DFT results

compound, symmetry, system, experiment, method, average volume per atom [Å^3/atom]
aluminum, -, -, volume = 16.41 Å³/atom (diffraction), WC, 16.2
trigonal ordered Hf0.2Ti0.8Se2, P-3m1, 3 GPa, -, PBE+D3(BJ), 20.0